| Crystal | Symmetry | System | Method | Remark | Result | measured |
|---|---|---|---|---|---|---|
| ordered Ba0.5Ca0.5HfO3 | Fm-3m | - | MACE-MPA-0 (machine-learned potential) | - | atomic volume 14.3 Å3/atom | - |
| PdCoB2 | P21/m | - | DFT (PBE) | - | calculated density 8.380 g/cm3; mean NN distance 1.977 angstrom; lattice parameter a 4.117 angstrom; cell parameter along the b axis 3.116 angstrom; cell length c 5.820 angstrom; conventional unit cell angle β 97.10 deg | - |
| LiPd2Sn | Fm-3m | - | RPBE | - | calculated band gap 0.00 eV | - |
| TiCoNi2Al2 | P3m1 | biaxial ε∥ = +2%, (0001) plane | LDA (VWN) | - | DOS within ~0.2 eV of EF 0.829 states/eV per atom | - |
| Ti2CO2 | I-4m2 | +3% uniaxial strain along [100] | GW (G0W0@PBE) | - | calculated direct gap Eg,dir 1.701 eV | - |
| In2GaP2Sb | P3m1 | - | PET-MAD-S 1.6 (machine-learned potential) | - | ΔHf -0.26 eV atom⁻¹ | - |
| hexagonal close-packed titanium | - | - | DFT (PBE) | - | DOS within ~0.2 eV of EF 1.092 states/eV per atom; average electron speed at the Fermi level 2.714 10⁵ m/s; GH 45.71 GPa; aggregate Young's modulus Y (VRH) 120.7 GPa; stiffness matrix element C11 172.1 GPa; stiffness matrix element C12 85.25 GPa | shear modulus 43.8 GPa (293 K, isotropic aggregate), Young's modulus 110 GPa (hcp), C11 162.4 GPa (single crystal, 300 K), C12 92 GPa (hcp alpha, single crystal, ultrasonic) |
| MoCrSi2 | P2_1 | biaxial ε∥ = -1.6%, (001) plane | DFT (PBE) | - | DOS within ~0.2 eV of EF 0.707 states/eV per atom; spin polarization P close to the Fermi level 16.32 % | - |
| Sr4AlNbO8 | C2/m | - | PET-MAD-S 1.6 (machine-learned potential) | - | bulk modulus B0 129 GPa | - |
| vanadium(IV) selenide | - | nanosheet | DFT (LDA) | - | net magnetization 0.10 μB per atom | - |
| ZrSSe | - | sheet | DFT (PBE) | - | ΔHf -1.47 eV atom⁻¹ | - |
| Eu2PdIn8 | P4/mmm | - | PBE+U | - | ΔHf -0.39 eV atom⁻¹ | - |
| rutile tin(IV) oxide | P4_2/mnm | - | DFT (PBEsol) | - | me* 0.18 mₑ | electron mass 0.3 m_e (density-of-states) |
| TaW2ReSe8 | Pmm2 | - | DFT (PBE) | doubtful | maximum atom-resolved spin moment 0.000 Bohr magnetons | - |
| β-trisilicon tetranitride | - | P63 starting geometry | r2SCAN+D4 | doubtful: it includes the strain energy of another functional's geometry | ΔE (vs. I-43d phase) -90.66 meV atom⁻¹ | - |
| AgSbO2 | P4mm | - | SevenNet-l3i5+D3(BJ) (machine-learned potential) | - | lowest zone-centre optic mode frequency (negative when imaginary) 81.84 cm⁻¹ | - |